Experiment gives SnGeS3 (P21/c) a band gap of 2.23 eV. With DD-RSH-CAM with spin-orbit coupling, we obtain for SnGeS3 (No. 14) (on the r2SCAN+rVV10 structure) a calculated Eg^dir of 2.58 eV.

Measurements on K2FeGe3Se8 (P21) find a band gap of 1.95 eV (monoclinic). Calculations on K2FeGe3Se8 (P21) with r2SCAN0 yield a calculated Eg^dir of 3.31 eV.

With OFR2, we obtain for orthorhombic GeS2 (Fdd2) a calculated Eg^dir of 2.57 eV.

In the lab, BaFe2Se3 (Pnma) shows a band gap of 0.25 eV (single crystal, 300 K, optical conductivity onset from reflectivity). Calculations on BaFe2Se3 (No. 62) with vdW-DF2 yield a calculated Eg^dir of 0.46 eV.

With r2SCANh, we obtain for In4(P2S6)3 (No. 14) a calculated Eg^dir of 2.57 eV.

With CAM-B3LYP, we obtain for Na2CdSnS4 (No. 5) (on the r2SCAN+rVV10 structure) a calculated Eg^dir of 5.61 eV.

Calculations on CaMg2Bi2 (No. 164) with PBE0 yield a calculated Eg^dir of 1.58 eV.

As measured, BaPd(IO3)4 (P1) has a band gap of 1.97 eV (UV-vis diffuse reflectance). With CAM-B3LYP, we obtain for BaPd(IO3)4 (No. 1) (on the r2SCAN structure) a calculated Eg^dir of 7.24 eV.

With HSE, we obtain for NiSO4·H2O (No. 15) a calculated Eg^dir of 5.60 eV.

Calculations on K3Nb2AsSe11 (No. 9) (on the r2SCAN+rVV10 structure) with PBE0 yield a calculated Eg^dir of 2.67 eV.

With optB88-vdW, we obtain for Pb4V2O4(Se2O5)(SeO3)4 (Fdd2) a calculated Eg^dir of 2.25 eV.

With B3LYP, we obtain for potassium trimolybdate (K2Mo3O10) (No. 15) a calculated Eg^dir of 5.25 eV.

Experimentally, Sr2ZnSn2OS6 (P-421m) has a band gap of 3.52 eV. Calculations on Sr2ZnSn2OS6 (No. 113) (on the r2SCAN structure) with HSE06 with spin-orbit coupling yield a calculated Eg^dir of 3.12 eV.

Calculations on cotunnite-type barium bromide with GGA-PBEsol yield a calculated Eg^dir of 4.11 eV.

Calculations on marcasite iron ditelluride (No. 58) with r2SCANh yield a calculated Eg^dir of 1.59 eV.

Calculations on scacchite (manganese(II) chloride) with PBE+U yield a calculated Eg^dir of 4.10 eV.